Simulation summary

When CsAlO2 (space group No. 227) is calculated with HSE06@PBE, the computed widest band gap in the vicinity of the Fermi level is 6.455 eV and the computed HOMO-LUMO gap is 6.455 eV.

When an atomically thin sheet of ordered W0.5Mo0.5S2 (+2% in-plane biaxial strain) is calculated with PBEsol+U, the computed widest band gap in the vicinity of the Fermi level is 1.281 eV and the computed HOMO-LUMO gap is 1.281 eV.

When a neutral vacancy on the Ga sublattice (VGa) (site 1 of 3) in ordered Ga1.5Al0.5O3 (space group No. 146) (40-atom supercell) is calculated with r²SCAN, the computed widest band gap in the vicinity of the Fermi level is 3.000 eV and the computed HOMO-LUMO gap is 0.193 eV. In experiments on Ga1.5Al0.5O3 (alloy, monoclinic beta, C2/m), the band gap is 5.15 eV (film, XPS energy loss onset).

We ran PBEsol on Bi substituting for Se in K2CdSe2O6 (space group R-3m) (1 in 8) and found that its computed widest band gap in the vicinity of the Fermi level is 3.393 eV and its computed HOMO-LUMO gap is 0.344 eV. In the lab, undoped K2CdSe2O6 (R-3m) shows a band gap of 4.77 eV (powder, UV-vis diffuse reflectance).

We ran r²SCAN on neutral Bi on the Ge site (BiGe) in a sheet of GeBi2Te4 (in-plane strain εxx = εyy = +1%, 28 atoms per cell) and found that its computed widest band gap in the vicinity of the Fermi level is 0.724 eV and its computed HOMO-LUMO gap is 0.000 eV.

When zincblende MgSe (space group No. 216) is calculated with PBE0, the computed widest band gap in the vicinity of the Fermi level is 4.311 eV and the computed HOMO-LUMO gap is 4.311 eV. In experiments on it, the band gap is 4.05 eV (zinc blende, 300 K).

When an atomically thin sheet of HfZrN2Cl2 is calculated with HSEsol, the computed widest band gap in the vicinity of the Fermi level is 3.139 eV and the computed HOMO-LUMO gap is 3.139 eV.

We ran HSE06@PBE on Se substituting for S in 2H-SnS2 (space group P-3m1) (1 in 18) and found that its computed widest band gap in the vicinity of the Fermi level is 2.083 eV and its computed HOMO-LUMO gap is 2.083 eV. Experiment gives SnS2 (P-3m1) a band gap of 2.2 eV (n-type).

We ran PBEsol on ordered In0.5Al0.5Sb (space group No. 156) (-1% biaxial strain in the (0001) plane) and found that its computed widest band gap in the vicinity of the Fermi level is 0.432 eV and its computed HOMO-LUMO gap is 0.432 eV.

We ran HSE06 on As substituting for S (site 4 of 4) in HfSnS4 (space group P3m1) (6.25% As) and found that its computed widest band gap in the vicinity of the Fermi level is 0.624 eV and its computed HOMO-LUMO gap is 0.000 eV.

When a neutral Mo-on-W antisite (site 1 of 2) in W2MoS4Se2 (space group P3m1) (36-atom cell) is calculated with LDA, the computed widest band gap in the vicinity of the Fermi level is 0.613 eV and the computed HOMO-LUMO gap is 0.613 eV.

We ran WC on NaI (space group No. 139) (-1.2% biaxial strain in the (001) plane) and found that its computed widest band gap in the vicinity of the Fermi level is 3.899 eV and its computed HOMO-LUMO gap is 3.899 eV. Experimentally, unstrained NaI (Fm-3m) has a band gap of 5.8 eV.

When CsNiCl3 (space group No. 194) is calculated with LDA, the computed widest band gap in the vicinity of the Fermi level is 0.846 eV and the computed HOMO-LUMO gap is 0.846 eV. In the lab, it shows an optical gap of 3.51 eV (powder, diffuse reflectance).

When F on the O site (FO) in ZnCr2O4 (space group No. 141) (1-in-16 replacement) is calculated with TPSS (remark: doubtful: the moment doesn't fit the electron count, so bands are partly filled on this k-mesh), the computed widest band gap in the vicinity of the Fermi level is 1.226 eV and the computed HOMO-LUMO gap is 0.000 eV.

We ran PBE on a neutral vacancy on the O sublattice (VO) (site 3 of 4) in Y2TaNbO8 (space group No. 5) (24-atom supercell) and found that its computed widest band gap in the vicinity of the Fermi level is 2.590 eV and its computed HOMO-LUMO gap is 0.892 eV.

We ran optB86b-vdW on Nb on the Ti site (NbTi) (site 1 of 2) in Ti4Co4SbAs3 (space group No. 215) (1-in-8 replacement) and found that its computed widest band gap in the vicinity of the Fermi level is 1.166 eV and its computed HOMO-LUMO gap is 0.000 eV.

When Li substituting for Ni in RbNiCl3 (space group P63/mmc) (1 in 6) is calculated with revPBE, the computed widest band gap in the vicinity of the Fermi level is 0.938 eV and the computed HOMO-LUMO gap is 0.000 eV.

When a neutral vacancy on the Al sublattice (VAl) (site 1 of 3) in InGa2Al3N6 (space group No. 8) (36-atom supercell) is calculated with HSE06@PBE, the computed widest band gap in the vicinity of the Fermi level is 1.125 eV, the computed HOMO-LUMO gap is 0.453 eV, the total spin moment per cell is 3 Bohr magnetons and the maximum local spin moment is 0.228 Bohr magnetons.

We ran PBE0 on a neutral vacancy on the Se sublattice (VSe) (site 1 of 2) in NaPt2Se3 (space group No. 186) (24-atom supercell) and found that its computed widest band gap in the vicinity of the Fermi level is 0.875 eV and its computed HOMO-LUMO gap is 0.875 eV.

We ran HSE06@PBE on ordered Mg0.5Cd0.5S (space group No. 156) and found that its computed widest band gap in the vicinity of the Fermi level is 2.994 eV and its computed HOMO-LUMO gap is 2.994 eV.

When ordered Mg0.5Zn0.5O (space group No. 141) is calculated with r²SCAN, the computed widest band gap in the vicinity of the Fermi level is 2.591 eV and the computed HOMO-LUMO gap is 2.591 eV. In experiments on Mg0.5Zn0.5O (alloy, P63mc), the band gap is 4.5 eV (film).

We ran HSE06 on ordered W0.25Mo0.75Te2 (space group No. 25) and found that its computed widest band gap in the vicinity of the Fermi level is 1.179 eV and its computed HOMO-LUMO gap is 1.179 eV.

When Cs2ClBr (space group P4/mmm) is calculated with r²SCAN, the computed widest band gap in the vicinity of the Fermi level is 5.418 eV and the computed HOMO-LUMO gap is 5.418 eV.

We ran r²SCANh on GeSi2N4 (space group R3m) and found that its computed widest band gap in the vicinity of the Fermi level is 3.911 eV and its computed HOMO-LUMO gap is 3.911 eV.

When a neutral O interstitial (O_i) in YLuSi2O7 (space group No. 5) (33-atom supercell) is calculated with r²SCAN, the computed widest band gap in the vicinity of the Fermi level is 4.990 eV and the computed HOMO-LUMO gap is 4.990 eV.

When a neutral vacancy on the Pb sublattice (VPb) (site 6 of 6) in ordered PbSe0.5Te0.5 (space group No. 1) (24-atom supercell) is calculated with WC, the computed widest band gap in the vicinity of the Fermi level is 0.576 eV and the computed HOMO-LUMO gap is 0.000 eV. Experimentally, undoped PbSe0.5Te0.5 (alloy, Fm-3m) has a band gap of 0.3 eV (300 K, optical gap).

When a neutral Ta interstitial (Ta_i) in LuScTa2O8 (space group No. 3) (24-atom supercell) is calculated with PBE0, the computed widest band gap in the vicinity of the Fermi level is 3.449 eV, the computed HOMO-LUMO gap is 1.763 eV, the total spin moment per cell is 1 Bohr magnetons and the maximum local spin moment is 0.284 Bohr magnetons.

When Pb on the Ga site (PbGa) in ordered Al0.5Ga0.5N (space group No. 156) (1-in-9 replacement) is calculated with r²SCAN, the computed widest band gap in the vicinity of the Fermi level is 1.592 eV and the computed HOMO-LUMO gap is 0.078 eV.

When Bi on the Sn site (BiSn) (8-fold site) in Sn2Ge2SeTe3 (space group No. 6) (1-in-8 replacement) is calculated with r²SCAN+rVV10, the computed widest band gap in the vicinity of the Fermi level is 0.295 eV and the computed HOMO-LUMO gap is 0.000 eV.

We ran rSCAN on S substituting for P (site 2 of 2) in B5P3As2 (space group Imm2) (16.7% S) and found that its computed widest band gap in the vicinity of the Fermi level is 1.077 eV and its computed HOMO-LUMO gap is 0.000 eV.

We ran LDA on Si on the B site (SiB) in w-BN (space group No. 186) (1-in-18 replacement) and found that its computed widest band gap in the vicinity of the Fermi level is 4.590 eV and its computed HOMO-LUMO gap is 0.000 eV. In experiments on undoped BN (hexagonal, P63/mmc), the band gap is 6.4 eV (approximate).

When a neutral vacancy on the Au sublattice (VAu) (site 2 of 2) in Au2SnS3 (space group No. 9) (36-atom supercell) is calculated with HSE06, the computed widest band gap in the vicinity of the Fermi level is 1.484 eV, the computed HOMO-LUMO gap is 0.716 eV, the total spin moment per cell is 1 Bohr magnetons and the maximum local spin moment is 0.265 Bohr magnetons.